At the PET-MAD-S 1.6 (machine-learned potential) level, Ti$_2$TaNbN$_4$ (space group P2/m) (remark: without LO-TO splitting) shows a highest optical phonon frequency at Γ of 565 1/cm. According to DFT-PBE, Pd4Au3Ag (space group C2/m) has a DOS within ~0.2 eV of E$_F$ of 0.608 states/eV per atom. At the HSE06@PBE level, BiSbO$_4$ (space group Cmmm) (uniaxial [010] strain of +0.8%) shows a theoretical band gap of 1.90 eV. At the DFT-PBEsol level, AlScO$_3$ (space group P3m1) (remark: doubtful) shows a hole eff. mass (directional harmonic avg.) of 4.000 m_e. In the lab, GaN (P63mc) shows a bulk modulus of 200 GPa (recommended rounded value). According to GFN1-xTB (tight binding), wurtzite GaN (space group P63mc) has an incompressibility of 98 GPa. At the DFT-PBEsol level, CdHg$_2$Zn$_3$S$_6$ (space group Cm) shows a ΔE$_f$ of -0.54 eV atom⁻¹. At the r2SCAN+rVV10 level, Ti$_4$PtNi$_3$Si$_4$ (space group Pm) (under biaxial strain of -2.4% in the (001) plane) (remark: doubtful: the average over energy may be far from the value at the Fermi level itself, and can even change the other way) shows a DOS within ~0.4 eV of E$_F$ of 0.433 states/eV per atom. According to WC, AgGeF$_6$ (space group P$\bar{1}$) has an isotropic shear modulus μ (Hill approximation) of 17.40 GPa, a polycrystalline Young's modulus (Hill) of 46.29 GPa, a Poisson's ratio ν$_H$ in the Hill approximation of 0.330, a longitudinal sound velocity v$_l$ (polycrystalline) of 3.752 km/s, a v$_t$ (polycrystal) of 1.891 km/s and a θ$_D$^el of 271.6 K. As measured, LuNiSb (F-43m) has a = 6.219 Å (diffraction). At the DFT-PBEsol level, half-Heusler LuNiSb (space group F$\bar{4}$3m) shows a unit cell dimension a of 6.184 Å, a crystal density of 9.983 g cm⁻³ and an average nearest-neighbor distance of 2.678 Å. According to DFT-r2SCAN, TiVW$_2$N$_2$ (space group C222$_1$) (under biaxial strain of -1% in the (001) plane) has a longest W bond length in the first coordination shell of 2.134 Å and an out-of-plane strain normal to (001) of 0.679 %. According to PBE+D3, Ge3Si3N8 (space group Cc) (remark: doubtful) has a hole eff. mass (directional harmonic avg.) of 1.504 m_e. According to r2SCAN+rVV10, WCrS$_2$Se$_2$ (space group P3m1) (remark: doubtful: it includes the strain energy of another functional's geometry) has a ΔE$_f$ of -0.66 eV atom⁻¹. According to DFT-PBEsol, Mg2TiGeO6 (space group R3) (at 15 GPa) has a m$_e$* of 1.54 m_e. As measured, unstrained LiTaO3 (R3c) has a volume of 10.56 Å³/atom (diffraction). At the PET-MAD-S 1.6+D3(BJ) (machine-learned potential) level, ferroelectric LiTaO3 (space group R3c) (+1.5% biaxial strain in the (0001) plane) shows an average volume per atom of 10.6 A^3/atom. According to GW (G0W0 from PBEsol), PbGe$_3$Se$_4$ (space group Pm) has a theoretical E$_g$^dir of 1.200 eV. At the DFT-PBEsol level, InAlN$_2$ (space group P3m1) (under biaxial strain of +2% in the (11$\bar{2}$0) plane) shows an out-of-plane strain normal to (11$\bar{2}$0) of -1.408 %.